HSE06 predicts that tetragonal barium hafnium sulfide (BaHfS3) in P4/mbm has a calculated band gap of 1.63 eV.
HSE06 predicts that triclinic F8HgNa2Zn in P-1 has a calculated band gap of 1.55 eV.
HSE06 gives L12 Ni3Pd a calculated band gap of 0.00 eV.
HSE06 predicts that La3LuCu2O8 in P4mm has a calculated band gap of 2.10 eV.
r2SCAN+U gives monoclinic Br8Na2NpPb in P2/m a calculated band gap of 0.93 eV.
r2SCAN gives Th2Pt4BeSi3 in P-4m2 a calculated band gap of 0.00 eV.
HSE06 predicts that triclinic F7Fe6O5 in P1 has a calculated band gap of 1.77 eV.
r2SCAN predicts that monoclinic As3H6O11Tl in C2/m has a calculated band gap of 4.28 eV.
HSE06 predicts that monoclinic Ce2Na2NpS6 in C2/m has a calculated band gap of 2.26 eV.
HSE06 gives monoclinic Ba3La2SrTe6 in C2/m a calculated band gap of 0.00 eV.
HSE06 predicts that orthorhombic ClCs2Hg in Cmcm has a calculated band gap of 0.00 eV.
HSE06 predicts that tetragonal CeF6RbTl in P42nm has a calculated band gap of 3.61 eV.
r2SCAN+U predicts that trigonal AcFeO6Sb in P-31c has a calculated band gap of 0.32 eV.
HSE06 gives orthorhombic AgI3K2 in Pnma a calculated band gap of 3.75 eV.
HSE06 predicts that Ba2CaNpS6 in P21/c has a calculated band gap of 1.67 eV.
HSE06 gives tetragonal GaPaTe in I4/mmm a calculated band gap of 0.00 eV.
HSE06 gives triclinic C8H10ClN3O2 in P-1 a calculated band gap of 3.95 eV.
HSE06 gives tetragonal FePdSb2Ti2 in I-42d (remark: HSE06's gap comes out well under the semilocal one, so its electrons may have settled in another state) a calculated band gap of 0.00 eV.
r2SCAN predicts that orthorhombic zirconium monoboride (ZrB) in Pnma has a calculated band gap of 0.00 eV. Experimentally, ZrB (cubic, Fm-3m) has a band gap of 0 eV (a metal, no gap).
HSE06 gives rhombohedral Cs3S8Sc3Zr in R-3m a calculated band gap of 2.30 eV.
HSE06 gives orthorhombic Se3Sn2Sr in Immm a calculated band gap of 0.92 eV.
HSE06 gives BaAl2O4 in Pnma a calculated band gap of 4.38 eV. When BaAl2O4 (P63) is measured, the optical gap is 6.5 eV (roughly, at 10 K, by ultraviolet excitation spectroscopy, on a powder).
HSE06 predicts that Ga4BiAs3 in Amm2 has a calculated band gap of 0.00 eV.
HSE06 predicts that PtZnSi in Pnma has a calculated band gap of 0.00 eV.
HSE06 predicts that monoclinic Br8IrMn2 in C2/m has a calculated band gap of 0.36 eV.
HSE06 gives cubic FeGeW in F-43m a calculated band gap of 0.83 eV.
r2SCAN predicts that tetragonal CaCu5In in I-4m2 has a calculated band gap of 0.00 eV.
HSE06 predicts that trigonal ordered GaSe0.5S0.5 in P-3m1 has a calculated band gap of 2.14 eV.
r2SCAN predicts that hexagonal RhSc6Sn2 in P-62m has a calculated band gap of 0.00 eV.
HSE06 gives orthorhombic AuO6PdPt2 in Cmmm a calculated band gap of 0.94 eV.
HSE06 gives Ra2UHfO6 in Fm-3m a calculated band gap of 2.67 eV.
HSE06 gives tetragonal BaK2Nb2O7 in I4/mmm a calculated band gap of 2.86 eV.